crystal; space group; system; method; remark; net magnetic moment [μB per atom]; experimental value
NbCo2; P63/mmc; -1.5% uniaxial strain along [0001], other dimensions held; AM05; -; 0.26; -
BiMnO3 (bismuth manganese oxide); C2/c, #15; in the ferromagnetic phase; DFT (PBEsol); -; 0.80; BiMnO3 (monoclinic distorted perovskite, C2/c): saturation moment per atom 0.784 μB (magnetization)
CsIrF6; R-3m; +1.5% uniaxial strain along [0001]; HSEsol; -; 0.25; -
Co3Pd2; P4/mmm; -; DFT (PBEsol); -; 1.22; -
intermetallic La2YMn4Sn4; Immm, #71; -; v2-sregTM; not the ground state; 1.44; -
UMn2Ge2 (uranium manganese germanide); I4/mmm, #139; -; AM05; -; 1.14; saturation moment per atom 1.23 μB (single crystal, pulsed-field magnetisation along the easy c axis)
intermetallic PuGa; R-3m, #166; -; DFT-LDA; "not the ground state; doubtful: it relaxed to a cell whose proportions differ from the given one's by over 8%"; 0.38; -
TiVO4 (titanium vanadium oxide); I4_1md, #109; -1% strain applied along the [100] axis; MGGAC; -; 0.17; -
GdAgOTe; P4/nmm, #129; -; rMS-RPBEl; -; 1.75; -
C14H10Cl4FeO2S7; P-1, #2; under an applied pressure of 4 GPa; HISS; -; 0.13; -
Cs2KMoBr6; Fm-3m; -; DFT (PBEsol); -; 0.30; -
TiNb3S4Se4; P3m1, #156; under an applied pressure of 3 GPa; rVV10; -; 0.08; -
full-Heusler FeCo2Ga; -; under an applied pressure of 3 GPa; DFT (PBEsol); -; 1.25; FeCo2Ga (Fm-3m) at ambient pressure: net moment 1.26 μB/atom
intermetallic Co2Pd3Ni; C2/m, #12; -; r²SCAN-L; -; 0.93; -
intermetallic Mo6Co7; R-3m, #166; +2.4% strain applied along the [0001] axis; DFT (r2SCAN); -; 0.92; -
intermetallic Hf3NiCo2; P-3m1, #164; -; DFT (PBEsol); -; 0.07; -